At the MS2 level, a neutral native Si interstitial (Si_i) in Mg2Si in P-62m (54-atom cell) shows a density of states within about 0.4 eV of the Fermi energy of 0.132 states/eV per atom. According to WC, a neutral vacant Sn site (VSn) in Sr3PtIn3Sn2 in P31m (27-atom cell) has a density of states within about 0.4 eV of the Fermi energy of 0.442 states/eV per atom. At the HSE06 level, MgNiAu6 in P4/mmm shows a density of states within about 0.4 eV of the Fermi energy of 0.290 states/eV per atom. According to r²SCAN, a neutral Si-on-Ni antisite (site 1 of 2) in CoNi3Si8 in Fmmm (24-atom cell) has a density of states within about 0.4 eV of the Fermi energy of 0.270 states/eV per atom. At the r²SCAN level, TiIrNi2Ge2 in P4mm shows a density of states within about 0.4 eV of the Fermi energy of 0.901 states/eV per atom. According to HSE06, WRu5Si4 in P4/mmm (remark: doubtful) has a density of states within about 0.4 eV of the Fermi energy of 0.214 states/eV per atom. At the BEEF-vdW level, MnCo2Ge in Fm-3m shows a density of states within about 0.4 eV of the Fermi energy of 0.356 states/eV per atom, a degree of spin polarisation around E_F of 75.06 % and a largest single-site spin moment (m_max) of 3.032 μ_B. Experiment gives it an ordered moment of 3.25 μB (for Mn, XMCD). According to LDA, a Pd-on-Sn substitution (PdSn) in IrSn2 in Fm-3m (1 in 16) has a density of states within about 0.4 eV of the Fermi energy of 0.478 states/eV per atom. At the LDA level, a neutral vacant In site (VIn) in Ca4InSb in P4/mmm (24-atom cell) shows a density of states within about 0.4 eV of the Fermi energy of 0.576 states/eV per atom. According to HSEsol, a neutral vacant Ga site (VGa) in GaAlNAs in P222_1 (32-atom cell) has a density of states within about 0.4 eV of the Fermi energy of 0.135 states/eV per atom. At the r²SCAN level, L12 PtNi3 shows a density of states within about 0.4 eV of the Fermi energy of 1.139 states/eV per atom and a largest single-site spin moment (m_max) of 0.879 μ_B. At the HSE06 level, a neutral native Ca interstitial (Ca_i) in Ca6Ag16N in Im-3m (46-atom cell) shows a density of states within about 0.4 eV of the Fermi energy of 0.304 states/eV per atom. According to LDA, Si substituting for Ga in Ti3Zn2Ga in C2/m (1 in 6) has a density of states within about 0.4 eV of the Fermi energy of 0.895 states/eV per atom. At the HSEsol level, Y2RuFeSi2 in P-4m2 shows a density of states within about 0.4 eV of the Fermi energy of 0.483 states/eV per atom. At the MGGAC level, a neutral Ta-on-Hf antisite (TaHf) (next to 2 Se and 4 Te) in Hf2TaSe3Te3 in Cm (27-atom cell) shows a density of states within about 0.4 eV of the Fermi energy of 0.355 states/eV per atom. At the PBEsol level, Nb5W in C2/m shows a density of states within about 0.4 eV of the Fermi energy of 1.187 states/eV per atom. According to PBEsol, Hf2ZrC2N in P3m1 has a density of states within about 0.4 eV of the Fermi energy of 0.172 states/eV per atom. According to PBEsol, MgCu6Zn6 in P6/mmm has a density of states within about 0.4 eV of the Fermi energy of 0.277 states/eV per atom. At the r²SCAN level, UCo4B in P6/mmm (remark: doubtful) shows a density of states within about 0.4 eV of the Fermi energy of 0.928 states/eV per atom, a degree of spin polarisation around E_F of -54.62 % and a largest single-site spin moment (m_max) of 2.224 μ_B. According to HSE06, Sc4SbTeSe2 in P2/m has a density of states within about 0.4 eV of the Fermi energy of 0.405 states/eV per atom, a VRH shear modulus G of 45.93 GPa, an aggregate Young's modulus Y (VRH) of 115.2 GPa, a Poisson's ratio (Voigt–Reuss–Hill average) of 0.254, a longitudinal wave speed c_L in a polycrystal of 5.078 km s⁻¹ and an isotropic aggregate V_S of 2.914 km s⁻¹. At the r2SCAN+SOC level, a vanadium-on-Ta substitution in TaNi3 in P6_3/mmc (1 in 6) shows a density of states within about 0.4 eV of the Fermi energy of 0.572 states/eV per atom. At the r2SCAN+rVV10 level, a neutral Te vacancy (next to 2 Cr, 1 In and 1 V) in InCr3VTe8 in R3m (26-atom cell) shows a density of states within about 0.4 eV of the Fermi energy of 0.356 states/eV per atom, a degree of spin polarisation around E_F of 54.03 %, a cell spin magnetic moment of 20.16 μ_B and a largest single-site spin moment (m_max) of 3.365 μ_B. At the HSE06+D3(BJ) level, a neutral vacant Nb site (VNb) (site 1 of 2) in TaNb2WSe8 in Pmm2 (48-atom cell) shows a density of states within about 0.4 eV of the Fermi energy of 0.331 states/eV per atom. At the r²SCAN level, a Nb-on-Zr substitution (NbZr) in ZrTiPd2Cu2In2 in P-4m2 (1 in 4) shows a density of states within about 0.4 eV of the Fermi energy of 0.402 states/eV per atom. According to PBEsol, a neutral vacant O site (VO) (site 3 of 4) in La3TiAl2O9 in Cmmm (30-atom cell) has a density of states within about 0.4 eV of the Fermi energy of 0.268 states/eV per atom, a degree of spin polarisation around E_F of 33.41 %, a cell spin magnetic moment of 1.975 μ_B and a largest single-site spin moment (m_max) of 0.534 μ_B. At the HSE06 level, Y8Sb3Te4 in C2/m shows a density of states within about 0.4 eV of the Fermi energy of 0.392 states/eV per atom. At the r2SCAN+SOC level, a neutral Mg-on-Au antisite in MgAuCu2 in P4/mmm (32-atom cell) shows a density of states within about 0.4 eV of the Fermi energy of 0.300 states/eV per atom. At the optB88-vdW level, a neutral vacant Au site (VAu) (site 3 of 3) in Y2Au4ZnGa3 in P-4m2 (30-atom cell) shows a density of states within about 0.4 eV of the Fermi energy of 0.529 states/eV per atom. According to LDA, a neutral vacant Ca site (VCa) (8-fold site) in Ca3Cu2O4Br2 in I4/mmm (33-atom cell) has a density of states within about 0.4 eV of the Fermi energy of 0.255 states/eV per atom. According to PBEsol, Ca2Pt3PdGe4 in C222 has a density of states within about 0.4 eV of the Fermi energy of 0.477 states/eV per atom. At the optB88-vdW level, a neutral Ga-on-Al antisite (GaAl) (site 3 of 3) in Ba2Ga3Al4Ge in P-4m2 (40-atom cell) shows a density of states within about 0.4 eV of the Fermi energy of 0.270 states/eV per atom. According to HSE06, Ti3TaWC5 in R3m has a density of states within about 0.4 eV of the Fermi energy of 0.229 states/eV per atom.